Simulation summary

r2SCAN+D3(BJ) run on C10H8N2S2 (P21/c), at 4 GPa finished: volume = 8.8 Å³ per atom [experimental value: C10H8N2S2 (P21/c) at ambient pressure: volume = 10.94 Å³/atom (153 K, diffraction)]
r²SCAN run on rhombohedral BiFeO3 (R3c), -2% biaxial strain in the (11-20) plane finished: net moment = 0.00 μB per atom [experimental value: BiFeO3 (perovskite): saturation moment per atom = 0.01 μB (in a saturating field, 5 K, weak ferromagnetism of canted antiferromagnet, epitaxial film, SQUID magnetometry)]
rVV10 run on C26H18N4Ni (Cmc2_1, orthorhombic), at a pressure of 1.5 GPa (remark: doubtful: the cell isn't fully relaxed) finished: volume = 8.5 Å³ per atom [experimental value: C26H18N4Ni (Cmc21) at ambient pressure: volume = 9.38 Å³/atom (150 K, diffraction)]
r²SCAN run on lanthanum nickel antimonide La2NiSb (Pnma, orthorhombic), +2% uniaxial strain parallel to [001] finished: density of states within about 0.4 eV of the Fermi level = 0.752 states/eV per atom, energy relative to the unstrained cell = 1.709 meV/atom, uniaxial stress, positive in tension = 0.936 GPa
HSE run on Au-Ag compound AuAg4 (I4/m, tetragonal) finished: energy of formation = -0.04 eV per atom
LDA (VWN) run on Fe2Pd3Ni3 (Pm) finished: density of states within about 0.2 eV of the Fermi level = 1.084 states/eV per atom, spin polarisation near the Fermi level = -57.63 %, largest spin moment on one atom = 2.711 μB
r²SCAN run on yttrium cobalt nickel silicide Y2CoNi4Si3 (P-4m2, tetragonal), -1% uniaxial strain parallel to [100] finished: volume = 14.6 Å³ per atom
GGA-PBEsol run on CoNi4Ag3 (P4mm), +3% biaxial strain in the (100) plane finished: volume = 13.0 Å³ per atom
HSE run on KMn2Br7 (Cmmm) (remark: not the ground state) finished: calculated band gap = 0.37 eV
GGA-PBEsol run on V-Ru-Pd compound VRuPd2 (P4/mmm, tetragonal), same cell size and shape as VRuCo2 finished: density of states within about 0.2 eV of the Fermi level = 0.711 states/eV per atom, mean Fermi velocity = 3.722 10⁵ m/s, shear modulus (Hill average) = 235.8 GPa, Young's modulus (Hill average) = 622.2 GPa, elastic constant C11 = 758.2 GPa, elastic constant C12 = 462.2 GPa
PBEsol+DMFT run on scandium ruthenium telluride Sc6RuTe2 (P-62m, hexagonal), uniaxial strain ∥ [1-100]: -2.25%, transverse dimensions constant finished: calculated band gap = 0.00 eV
LDA run on Hf3Zr3VBi2 (P-62m) finished: density of states within about 0.2 eV of the Fermi level = 0.851 states/eV per atom
LAK run on Hf2NbGa2 (P4/mbm) finished: density of states within about 0.2 eV of the Fermi level = 0.756 states/eV per atom
HSE03 run on Mo4ReS9Te (Cm, monoclinic), (001) biaxial strain, ε = -2.4% finished: largest spin moment on one atom = 0.531 μB
MACE-MPA-0 (machine-learned potential) run on CaB2Se4 (Cccm, orthorhombic) finished: shear modulus (Hill average) = 21.79 GPa, Young's modulus (Hill average) = 55.10 GPa, Poisson's ratio (Hill average) = 0.264, longitudinal speed of sound in a polycrystal = 4.092 km/s, transverse speed of sound in a polycrystal = 2.316 km/s, elastic Debye temperature = 273.4 K
MACE-MPA-0 (machine-learned potential) run on titanium aluminum oxide Ti6Al2O (P-3m1, trigonal) finished: volume = 15.1 Å³ per atom
PET-OMAD-S (machine-learned potential) run on MgPbSn2Te4 (Imma), Imma order with 46% unlike pairs finished: energy relative to the P2/m order = 0.331 meV/atom
r²SCAN run on Sn5C2Si3 (Imm2, orthorhombic) finished: density = 5.071 g/cm³, mean distance to the nearest neighbour = 2.395 Å, lattice constant a = 3.851 Å, lattice constant b = 4.048 Å, lattice constant c = 29.49 Å, mean distance from the C site to its 4 nearest neighbours = 2.203 Å
HSE run on V6PdPt (Pm-3) (remark: doubtful: it includes the strain energy of another functional's geometry) finished: energy of formation = -0.36 eV per atom
SOGGA run on SiS2 (P21/c) finished: calculated smallest direct gap = 2.924 eV
HSE run on MgMn3Hg2Te6 (C2) finished: energy of formation = -0.62 eV per atom
GGA-PBEsol run on TaGe (P63/mmc) finished: lowest optical phonon at the zone centre (negative if imaginary) = 36.61 cm⁻¹
GGA-PBEsol run on Nb4Rh4As3P (Pm, monoclinic) finished: volume = 14.8 Å³ per atom
r²SCAN run on Mn-Pt compound Mn3Pt (Pm-3n, cubic) (remark: not the ground state) finished: bulk modulus = 124 GPa [experimental value: Mn3Pt (Pm-3m): bulk modulus = 111 GPa]